Crystal  Symmetry  System  observed  Method  Remark  Result
HfNbC2  P-3m1, no. 164  -  -  DFT-PBE  -  V/N 13 Å3/atom
antiperovskite Sc3InC  -  -  -  DFT-PBEsol  without LO-TO splitting  top zone-centre optical mode 451 cm^-1
tetragonal lead(II) titanate  -  (001) biaxial strain, ε = +2%  -  DFT-r2SCAN  -  hole eff. mass (directional harmonic avg.) 0.519 mₑ; strain energy per atom 4.003 meV atom⁻¹; avg. in-plane stress (+ = tension) 2.905 GPa
K4BeP2  R-3m  -  -  DFT-PBEsol  -  calculated Eg (direct) 1.222 eV
CaMg2As2  P-3m1, no. 164  -  -  PBEsol+D3(BJ)  -  calculated VBM–CBM gap 1.2 eV
CaAu5  F-43m  -  -  SCAN  -  N(E) within ~0.2 eV of EF 0.292 states/eV per atom
zinc-blende ZnSe  F-43m  -2% uniaxial strain along [001]  ZnSe (F-43m): band gap 2.7 eV (p-type)  WC  -  calculated VBM–CBM gap 1.1 eV
VN  P-6m2  on the lattice of TaN  -  DFT-r2SCAN  -  avg. Fermi velocity vF 2.255 10⁵ m/s
pyrite ferrous disulfide  Pa-3, no. 205  -  formation enthalpy -178.2 kJ/mol (pyrite, 298.15 K)  vdW-DF-cx  doubtful: it includes the strain energy of another functional's geometry  formation enthalpy -0.9 eV/atom
gallium monoarsenide (GaAs)  -  uniaxial [110] strain of +2.4%  unstrained GaAs (F-43m): highest zone-centre phonon 267.5 cm⁻¹ (zone-centre TO phonon)  vdW-DF-cx  without LO-TO splitting  top zone-centre optical mode 261 cm^-1
ruthenia (RuO2)  P4_2/mnm, no. 136  uniaxial [110] strain of +1%  -  DFT-PBE  -  N(E) within ~0.2 eV of EF 0.616 states/eV per atom; strain energy per atom 1.234 meV atom⁻¹; uniaxial normal stress (compression negative) 4.026 GPa
HfTiN  Pmn2_1, no. 31  -  -  PET-OMat-S (machine-learned potential)  -  V/N 14 Å3/atom